DFT results

According to r²SCAN, LuWN3 (space group Ama2, orthorhombic) has a calculated smallest direct gap of 2.182 eV. According to LDA, MgZrRuAu (space group P4mm, tetragonal) has a formation energy of -0.50 eV/atom. According to PET-OMat-S (machine-learned potential), In3Al2GaP6 (space group C2/m, monoclinic) has a formation energy of -0.09 eV/atom. At the SCAN level, CaRu2GeP (space group I4mm, tetragonal) shows a volume of 16.8 Å³/atom. According to HSE06, Ge5Se6 (space group C2/m, monoclinic) has a formation energy of -0.13 eV/atom. At the HSE06 level, chalcopyrite MgSiP2 (space group I-42d, tetragonal) (+2% uniaxial strain along [110], other dimensions held) shows a calculated band gap of 1.99 eV. In the lab, unstrained MgSiP2 (chalcopyrite, I-42d) shows a band gap of 2.34 eV (UV-vis-NIR transmittance). At the LDA level, Ca2SnPb3Te6 (space group C2, monoclinic) (remark: doubtful) shows a mean electron effective mass of 0.13 m_e. At the PBEsol level, Ti4Mn (space group I4/m, tetragonal) shows a density of states within about 0.2 eV of the Fermi level of 1.184 states/eV per atom, a shear modulus (Hill average) of 50.03 GPa, a Young's modulus (Hill average) of 133.5 GPa, an elastic constant C11 of 202.1 GPa, an elastic constant C12 of 103.1 GPa and an elastic constant C13 of 82.42 GPa. At the PBEsol+D3+SOC level, AsSeCl (space group P3m1, trigonal) shows a mean electron effective mass of 0.28 m_e. According to MACE-MPA-0+D3(BJ) (machine-learned potential), ordered In0.2Ga0.6Al0.2As0.4Sb0.6 (space group Cm, monoclinic) has a formation energy of -0.15 eV/atom. At the SCAN level, LaLuPS (space group R3m, rhombohedral) shows a density of states within about 0.2 eV of the Fermi level of 0.325 states/eV per atom and a mean Fermi velocity of 7.068 10⁵ m/s. At the PET-OMAD-S (machine-learned potential) level, Mg2BeHgZn2TeS5 (space group P1, triclinic) shows a transverse speed of sound in a polycrystal of 2.406 km/s and an elastic Debye temperature of 288.5 K. According to PBEsol, Sr2CuAgAl4Si2 (space group C2, monoclinic) (remark: doubtful: it relaxed to a cell whose proportions differ from the given one's by over 8%) has a calculated band gap of 0.00 eV. According to PBEsol, IrPd (space group P-6m2, hexagonal) has an elastic constant C13 of 207.6 GPa, an elastic constant C33 of 427.0 GPa, an elastic constant C44 of 57.19 GPa, a Poisson's ratio (Hill average) of 0.364, a longitudinal speed of sound in a polycrystal of 4.859 km/s and a transverse speed of sound in a polycrystal of 2.246 km/s. At the r²SCAN level, Ni2B (space group I4/mcm, tetragonal) (at 8 GPa) shows a density of states within about 0.2 eV of the Fermi level of 0.564 states/eV per atom. At the r²SCAN level, YAuTe2 (space group R-3m, rhombohedral) shows a lowest optical phonon at the zone centre (negative if imaginary) of 43.06 cm⁻¹, a mean lattice thermal conductivity at 300 K of 1.777 W/(m K), a lattice thermal conductivity across the c axis at 300 K of 1.477 W/(m K), a lattice thermal conductivity along the c axis at 300 K of 2.377 W/(m K) and a mean lattice thermal conductivity at 300 K with a single isotope of each element of 1.782 W/(m K). At the r²SCAN level, Ba2GaTaO6 (space group P4/mmm) shows an elastic constant C33 of 216.6 GPa, an elastic constant C44 of 113.3 GPa, a Poisson's ratio (Hill average) of 0.236, a longitudinal speed of sound in a polycrystal of 6.263 km/s, a transverse speed of sound in a polycrystal of 3.682 km/s and an elastic Debye temperature of 512.7 K. According to LAK, NbV2C (space group Cmcm, orthorhombic) has a density of states within about 0.2 eV of the Fermi level of 0.423 states/eV per atom. According to PET-OMat-S+D3(BJ) (machine-learned potential), SrThBr6 (space group R-3, rhombohedral) (-1% biaxial strain in the (0001) plane) has a volume of 35.9 Å³/atom. According to r²SCAN, LiScPtSn (space group F-43m) (+3% biaxial strain in the (001) plane) has a density of 8.647 g/cm³, a mean distance to the nearest neighbour of 2.838 Å, a shortest distance from Sc to its first shell of neighbours of 2.838 Å, a longest distance from Sc to its first shell of neighbours of 2.838 Å and a strain normal to the (001) plane of -2.978 %. At the PBEsol level, ordered LiSr0.5Ca0.5As (space group P-3m1, trigonal) shows a hole mass (harmonic mean over directions) of 0.193 m_e, a shear modulus (Hill average) of 36.51 GPa, a Young's modulus (Hill average) of 86.22 GPa, an elastic constant C11 of 105.1 GPa and an elastic constant C12 of 19.81 GPa. At the r²SCAN level, chalcopyrite MgSiAs2 (space group I-42d) (+1.6% biaxial strain in the (100) plane) (remark: without LO-TO splitting) shows a highest zone-center phonon frequency of 386 cm-1. At the HISS level, Sc3As2 (space group R-3m, rhombohedral) shows a lowest optical phonon at the zone centre (negative if imaginary) of 103.4 cm⁻¹. According to PBEsol, BeZnSeTe (space group Pmm2) (+1% uniaxial strain along [001]) has a calculated smallest direct gap of 1.366 eV. At the r2SCAN+D3(BJ) level, Na2ThBr6 (space group P-31m, trigonal) (remark: without LO-TO splitting) shows a highest zone-center phonon frequency of 189 cm-1. At the PET-OMat-S (machine-learned potential) level, CdPbSnSe2Te (space group Imm2, orthorhombic) (remark: doubtful: the cell and its end members may not have kept one structure) shows an energy of mixing from Pb2SnSe2Te and Cd2SnSe2Te in the Immm structure of 4.198 meV/atom. According to r²SCAN, FrNaSe (space group P4/nmm) has a calculated band gap of 2.24 eV. According to r2SCAN0+SOC, LiGaS2 (space group I-42d, tetragonal) has a calculated smallest direct gap of 5.224 eV. When LiGaS2 (orthorhombic Pna21) is measured, the band gap is 4.15 eV (single crystal, optical absorption). At the PBEsol level, paramontroseite VO2 (space group Pnma, orthorhombic) (-2% biaxial strain in the (001) plane) shows a lowest optical phonon at the zone centre (negative if imaginary) of 76.42 cm⁻¹. According to Stillinger-Weber (force field), ordered Cd0.5Hg0.5S (space group P3m1, trigonal) (4 + 4 superlattice) has a volume of 25.0 Å³/atom. According to PET-OMat-S (machine-learned potential), TiNb2CN2 (space group P3m1, trigonal) (remark: without LO-TO splitting) has a highest zone-center phonon frequency of 633 cm-1. At the PET-OMat-S+D3(BJ) (machine-learned potential) level, HfSn4S6Se4 (space group P3m1, trigonal) (+1.5% biaxial strain in the (0001) plane) (remark: without LO-TO splitting) shows a highest zone-center phonon frequency of 335 cm-1.